First-principles data

MACE-MPA-0 (machine-learned potential) gives BaFe2As4O14 (C2/c) (remark: not the ground state; without LO-TO splitting) a highest zone-center phonon of 924 cm-1.
HSE06 hybrid DFT gives WNi2Si2 (I4/mmm) a calculated band gap of 0.00 eV.
mBEEF predicts that Pt10FeNi (P2/m) (remark: not the ground state) has a magnetic moment of 0.54 μB/atom.
PET-MAD-S 1.6 (machine-learned potential) gives La3RhCd3Sn2 (P-62m) a lowest optical phonon at the zone centre (negative if imaginary) of 37.00 cm⁻¹.
TM gives BaSrCo4P8 (P4/mmm) (+3% biaxial strain in the (001) plane, other dimensions held) a density of states within about 0.4 eV of the Fermi level of 0.578 states/eV per atom.
HSE06+BSE predicts that C3H9ISn (P21/m) has a binding energy of the lowest direct exciton of 1.448 eV and a refractive index at 589 nm with excitons of 1.930.
r2SCAN meta-GGA predicts that Mg2SnS4 (I-42m) has an electron effective mass of 0.40 m_e.
r2SCAN meta-GGA predicts that BaTaAs2 (P6_3/mmc) has a density of states within about 0.2 eV of the Fermi level of 0.543 states/eV per atom.
r2SCAN meta-GGA gives Na2AlGaSSe3 (P1) a formation energy of -1.16 eV/atom.
PET-OMat-S (machine-learned potential) gives LaSb (P6_3/mmc) a volume of 43.4 Å³/atom. Measurements on LaSb (Fm-3m) find a volume of 34.17 Å³/atom (diffraction).
MACE-MPA-0 (machine-learned potential) gives K2O (Pnma) (remark: without LO-TO splitting) a highest zone-center phonon of 274 cm-1.
MACE-MPA-0 (machine-learned potential) predicts that K3CeAs2S8 (P2_1/c) has a volume of 29.6 Å³/atom.
MVS predicts that Pt6Se (R-3m) has a density of states within about 0.2 eV of the Fermi level of 0.616 states/eV per atom.
B3LYP gives Li2PbNb2O7 (I4/mmm) a calculated band gap of 3.15 eV.
DFT (PBEsol) gives Cs2RbScF6 (Fm-3m) a formation energy of -3.32 eV/atom.
DFT (PBEsol) predicts that CdSrPBr (R3m) has a formation energy of -1.11 eV/atom.
DD-r2SCANH predicts that MnTiF6 (Fm-3m) (-1.5% biaxial strain in the (111) plane, other dimensions held) has a calculated band gap of 5.38 eV.
r2SCAN meta-GGA gives V5W4 (P-3m1) a lattice constant a of 4.334 Å, a lattice constant c of 7.957 Å, a density of 12.70 g/cm³ and a mean distance to the nearest neighbour of 2.643 Å.
HSE06 hybrid DFT gives 87R-SiC a lattice constant a of 3.074 Å, a lattice constant c of 218.7 Å, a density of 3.238 g/cm³ and a mean distance to the nearest neighbour of 1.882 Å. Experiment gives it a = 3.08, c = 219.1 Å (87R). Experiment gives SiC (α, P63mc) a density of 3.15 g/cm³ (single crystal, whisker).
r2SCAN meta-GGA predicts that ordered HgSe0.8Te0.2 (P3m1) (-1% uniaxial strain along [0001]) has a volume of 30.8 Å³/atom.
PET-MAD-S 1.6 (machine-learned potential) predicts that Pd2As (Cmc2_1) (-1.2% biaxial strain in the (001) plane) has a volume of 15.4 Å³/atom. As measured, unstrained Pd2As (Cmc21) has a volume of 14.98 Å³/atom (diffraction).
DFT (PBEsol) predicts that CsPdO6Cl (P312) has a lowest optical phonon at the zone centre (negative if imaginary) of 54.06 cm⁻¹, a mean electronic relative permittivity of 5.159 and a long-wavelength refractive index (mean over directions) of 2.271.
HSE06 hybrid DFT gives MoWCoNi2Si4 (C2) (C2 order with 100% unlike pairs) (remark: doubtful: it includes the strain energy of another functional's geometry) an energy relative to the Cm order of -2.092 meV/atom.
SevenNet-0 (machine-learned potential) predicts that Ag2UF6 (P-62m) has a lowest optical phonon at the zone centre (negative if imaginary) of 24.87 cm⁻¹.